Calculations on Hf2Zr2C3N (R-3m) (ε_biax = -2.4% in the (0001) plane) with GGA-PBEsol yield a cell volume per atom of 12 Å³/atom. With MEAM (force field), we obtain for hcp Li (P6_3/mmc) a cell volume per atom of 21 Å³/atom. Experiment gives it a volume of 21.34 Å³/atom (78 K, diffraction).